DFT results

- Ag1 Cl3 Fe1 (space group R3c): hybrid DFT (HSE06) calculated lowest direct bandgap 3.58 eV
- Cs1 Na2 S4 Ta1 (space group Ama2): r2SCAN+rVV10 magnetic moment 0.00 μ_B/atom
- Li2 Mn1 O2 (space group P-3m1): G0W0 from HSE06 G0W0/HSE06 lowest spin-allowed direct bandgap 5.57 eV, exchange splitting of the conduction band minimum from G0W0 on top of HSE06 0.00 eV, G₀W₀(HSE06) fundamental gap 5.56 eV, energy separation between spin-up and spin-down valence band maxima from one-shot GW on HSE06 0.00 eV
- NaLu2HF6 (space group P1): hybrid DFT (HSE06) calculated band gap Eg 6.39 eV
- Co2NiGa martensite: DFT (r2SCAN) volume per atom 11.4 Å3/atom
- CaIrIn4 (space group Pmma): DFT (r2SCAN) shear modulus 40 GPa, Young's modulus E 102 GPa
- rock-salt AgCl (space group Fm-3m): hybrid DFT (HSE06) magnetic moment 0.00 μ_B/atom
- γ-Ge3N4: hybrid DFT (HSE06) calculated band gap Eg 3.44 eV
- rhombohedral LaGaO3 (space group R-3c): DFT (r2SCAN) mass density 7.23 g/cm3, energy relative to competing phases -15 meV per atom, cohesive energy Ec 6.02 eV per atom [measured: LaGaO3 (perovskite, Pnma): density = 7.208 g/cm³ (from unit-cell volume)]
- WTeO5 (space group P21): hybrid DFT (HSE06) calculated lowest direct bandgap 3.60 eV
- Ag3 Mg2 (space group P42/m): DFT (r2SCAN) mass density 6.87 g/cm3, energy relative to competing phases 46 meV per atom, cohesive energy Ec 2.54 eV per atom, density of states at the Fermi level 0.29 per eV per atom
- Fe2 Li2 O1 Se3 (space group Pc): DFT (r2SCAN) volume per atom 19.3 Å3/atom
- B1 F1 Li1 O4 P1 (space group P21): DFT (r2SCAN) formation enthalpy -2.63 eV per atom
- Ba1 Cr1 Ni1 S3 (space group Cmcm): DFT (r2SCAN) maximum magnetic moment on an individual atom 3.05 μ_B, magnetization 0.19 T, magnitude of the spin polarisation of the Fermi-level density of states 100 %, energy of the lowest non-ferromagnetic order relative to the ferromagnetic state 66 meV per magnetic atom
- Au3 Ba1 Cs1 (space group Pm-3m): hybrid DFT (HSE06) calculated band gap Eg 2.12 eV
- KNa2Be3Sb3 (space group P-6m2): HSEsol calculated band gap Eg 1.36 eV
- Ca1 O3 Ti1 (space group P63/mmc): DFT (r2SCAN) formation enthalpy -3.24 eV per atom [measured: Ca1 O3 Ti1 (Pnma): formation enthalpy = -1660.6 kJ/mol (298 K)]
- Cu1 F6 K2 Li1 (space group Fm-3m): a test of r2SCAN's magnetic order (no splitting calculated) average altermagnetic splitting ⟨ΔE⟩ from HSE06 0.000 eV
- Bi1 In6 Mg2 (space group P-31m): DFT (PBE) mass density 6.51 g/cm3, energy relative to competing phases 51 meV per atom, cohesive energy Ec 2.18 eV per atom, density of states at the Fermi level 0.47 per eV per atom
- GdAg2 (space group I4/mmm): DFT (PBE) volume per atom 22.4 Å3/atom [measured: volume = 21.84 Å³/atom (diffraction)]
- Mg2 P2 Sr1 (space group P-3m1): r2SCANh calculated band gap Eg 2.27 eV
- SiO2 (space group P6222): DFT (r2SCAN) formation enthalpy -3.01 eV per atom [measured: SiO2 (phase not stated): formation enthalpy = -911 kJ/mol (298 K, crystalline)]
- CaRuRh2B2 (space group Cmmm): DFT (r2SCAN) volume per atom 13.0 Å3/atom
- Ga5 Gd1 Pt2 (space group Immm): DFT (r2SCAN) volume per atom 17.9 Å3/atom
- tetragonal double perovskite Sr2GaSbO6: DFT (PBE) magnetic moment 0.00 μ_B/atom
- Bi2MnGaO6 (space group Cm): r2SCAN+U+rVV10 (remark: the magnetic order is undecided) maximum magnetic moment on an individual atom 3.31 μ_B, energy of the lowest non-ferromagnetic order relative to the ferromagnetic state 0.0 meV per magnetic atom
- As2 Ca1 Zn2 (space group P-3m1): DFT (r2SCAN) mass density 5.12 g/cm3, cohesive energy Ec 2.96 eV per atom [measured: density = 5.06 g/cm³ (CaAl2Si2 type, X-ray density, X-ray diffraction)]
- Cu2 Se4 Ti1 Zn1 (space group I-4): DFT (r2SCAN) magnetic moment 0.00 μ_B/atom
- Ni3Be2Ga (space group P4/mmm): DFT (r2SCAN) mass density 7.48 g/cm3, energy relative to competing phases 32 meV per atom, cohesive energy Ec 4.48 eV per atom, density of states at the Fermi level 0.40 per eV per atom
- In1 Li1 O6 Si2 (space group C2/c): DFT (r2SCAN) mass density 4.04 g/cm3, energy relative to competing phases 0 meV per atom, cohesive energy Ec 5.69 eV per atom
- Cu1 Gd3 O6 (space group Cmc21): DFT (r2SCAN) mass density 7.61 g/cm3, energy relative to competing phases 74 meV per atom, cohesive energy Ec 6.21 eV per atom
- As1 Ge1 H1 (space group P213): r2SCAN+rVV10 volume per atom 17.9 Å3/atom